According to r²SCAN, rock-salt RbF (remark: of the electrons alone, at long wavelengths) has a refractive index (RI) of 1.43 and a birefringence Δn of 0.000. When RbF (Fm-3m) is measured, the refractive index is 1.388 (at 2000 nm).
According to GGA-PBEsol, BaSm2Ti4O12 (space group #6) (remark: of the electrons alone, at long wavelengths) has a refractive index (RI) of 2.47 and a birefringence Δn of 0.0710.
At the revPBE+D3 level, Ca3ZrSi2O9 (space group #14) (remark: of the electrons alone, at long wavelengths) shows a refractive index (RI) of 1.82 and a birefringence Δn of 0.0288. Experiment gives Ca3ZrSi2O9 (P21/c) a refractive index of 1.67 (baghdadite, single crystal, at 589 nm, greatest principal value, natural, about 11% Ti on Zr site).
According to B3LYP, tetragonal BaO2 (space group I4/mmm) (remark: of the electrons alone, at long wavelengths) has a refractive index (RI) of 1.77 and a birefringence Δn of 0.0756. In experiments on it, the refractive index is 1.775 (at 589 nm, middle principal value).
At the r²SCAN level, delafossite CuAlO2 (space group #166) (remark: of the electrons alone, at long wavelengths) shows a refractive index (RI) of 2.29 and a birefringence Δn of 0.358.
At the HSEsol level, rock-salt AgBr (space group #225) (remark: of the electrons alone, at long wavelengths) shows a refractive index (RI) of 2.27 and a birefringence Δn of 0.000. Measurements on it find a refractive index of 2.253 (at 589.3 nm).
At the HSE level, siderite (FeCO3) (space group R-3c) (on the r2SCAN structure) (remark: on the structure from r²SCAN, of the electrons alone, at long wavelengths) shows a refractive index (RI) of 1.80 and a birefringence Δn of 0.225. In experiments on it, the refractive index is 1.789 (calcite type, geometric mean of ordinary (twice) and extraordinary indices) and the size of the birefringence is 0.24 (siderite, at 589 nm).
According to HSE, Ba2GdNbO6 (space group #87) (using the r²SCAN-D3 relaxed structure) (remark: on the structure from r²SCAN+D3, of the electrons alone, at long wavelengths) has a refractive index (RI) of 2.07 and a birefringence Δn of 0.0167.
At the revPBE+D3 level, CaTe2O5 (space group #14) (remark: of the electrons alone, at long wavelengths) shows a refractive index (RI) of 1.99 and a birefringence Δn of 0.188.
According to r2SCAN with independent particles and r2SCAN's gap, at long wavelengths, CaO (structure from r2SCAN relaxation) has a refractive index (RI) of 1.89 and a birefringence Δn of 0.000. Measurements on it find a refractive index of 1.84 (lime, cubic, at 589 nm).
At the r2SCAN+rVV10 with independent particles and r2SCAN+rVV10's gap level, ZnSnSb2 (space group I-42d) (on the r2SCAN+rVV10 structure) (remark: at long wavelengths) shows a refractive index (RI) of 4.21 and a birefringence Δn of 0.0568.
At the revPBE+D3 level, B1 NaI (remark: of the electrons alone, at long wavelengths) shows a refractive index (RI) of 1.85 and a birefringence Δn of 0.000. In experiments on it, the refractive index is 1.77 (single crystal, at 589.3 nm).
According to r2SCANh, melilite-type Ca2MgSi2O7 (remark: of the electrons alone, at long wavelengths) has a refractive index (RI) of 1.63 and a birefringence Δn of 0.00782. Measurements on it find a refractive index of 1.63 (akermanite, at 589 nm, single value for birefringent crystal) and a size of the birefringence of 0.008 (åkermanite, at 589 nm, approximate value).
According to HSE, galena (PbS) (remark: of the electrons alone, at long wavelengths) has a refractive index (RI) of 3.61 and a birefringence Δn of 0.000. In experiments on it, the refractive index is 4.1.
According to r2SCAN with independent particles and r2SCAN's gap, at 589 nm, B1 NaF (structure from r2SCAN relaxation) has a refractive index (RI) of 1.36 and a birefringence Δn of 0.000. Measurements on it find a refractive index of 1.326 (at 589 nm).
At the r²SCAN level, Sr3Ga3TaSi2O14 (space group #150) (crystal structure from r2SCAN with D4 dispersion) (remark: of the electrons alone, at long wavelengths) shows a refractive index (RI) of 1.80 and a birefringence Δn of 0.0595.